| Formula | Symmetry | System | Theory | Remark | Result | observed |
|---|---|---|---|---|---|---|
| β-tin silicon(001) surface | I41/amd | 9.8 Å thin film | DFT-PBEsol | - | mean distance to the nearest neighbour 2.421 Å; distance between the film's outermost nuclei 8.764 Å; shortest distance between two atoms 2.393 Å | - |
| O8SiSn3 | P2 | - | DFT-PBEsol | - | density 6.551 g/cm³; mean distance to the nearest neighbour 1.901 Å; lattice constant a 4.586 Å; lattice constant b 5.592 Å; lattice constant c 5.065 Å; β of the conventional cell 91.87 ° | - |
| As2NbP4Ta5 | Cm | - | MACE-MPA-0 (machine-learned potential) | - | volume 16.1 Å³/atom | - |
| Ni2In3 | P-3m1 | (0001) surface, 10.7 Å film | DFT-PBE | - | calculated band gap 0.00 eV | - |
| In4SnGeSi2O14 | Cm | - | SevenNet-l3i5 (machine-learned potential) | - | shear modulus (Hill average) 45.27 GPa; Young's modulus (Hill average) 119.7 GPa; highest zone-centre vibration of the computed cell 1030 cm⁻¹; energy of mixing from In2GeSiO7 and In2SnSiO7 in the Cm structure 8.985 meV/atom; Poisson's ratio (Hill average) 0.322; longitudinal speed of sound in a polycrystal 5.720 km/s | - |
| WGeSi | I4mm | In substituting for Si, 11.1% In | r²SCAN+SOC | - | density of states within about 0.4 eV of the Fermi level 0.216 states/eV per atom | - |
| GeSi2N4 | Pm | S substituting for N (site 4 of 8), 6.25% S | HSEsol | - | calculated widest gap near the Fermi level 1.887 eV; calculated gap between filled and empty levels 1.437 eV; net spin moment of the cell 0.999 μB; largest spin moment on one atom 0.094 μB | - |
| NbMoS2Se2 | P-6m2 | In substituting for Nb, 1 in 4 | PBE+D3(BJ) | - | density of states within about 0.4 eV of the Fermi level 0.335 states/eV per atom | - |
| C2TaV | P4/mmm | - | DFT-PBEsol | - | density of states within about 0.4 eV of the Fermi level 0.519 states/eV per atom | - |
| CuPt-ordered GaInSb2(11-20) surface | - | 8.9 Å thin film | DFT-r2SCAN | - | surface energy 0.45 J/m2 | - |
| N3Nb2Ta4 | C2/m | antimony-for-tantalum substitution (SbTa), Sb doping level: 25% | DFT-r2SCAN | - | density of states within about 0.4 eV of the Fermi level 0.311 states/eV per atom | - |
| GeSi7 | Cm | - | GFN1-xTB (tight binding) | - | volume 22.3 Å³/atom | - |
| cubic cadmium telluride(110) surface | - | 13.8 Å thin film | revPBE+D3 | - | ionization energy 5.15 eV | ionisation energy 5.78 eV ((110) face) |
| molybdenum mononitride(10-10) surface | P63/mmc | 12.3 Å thin film | r²SCAN+D3(BJ)-ATM | - | density of states within about 0.2 eV of the Fermi level 0.495 states/eV per atom | - |
| NbMoS3Se | P3m1 | As substituting for Se, 1 in 4 | GFN1-xTB (tight binding) | doubtful: it relaxed to a cell whose proportions differ from the given one's by over 8% | density of states within about 0.4 eV of the Fermi level 0.598 states/eV per atom | - |
| CsI3 | Pnma | - | DFT-PBEsol | - | volume 46.5 Å³/atom | volume 47.45 Å³/atom (diffraction) |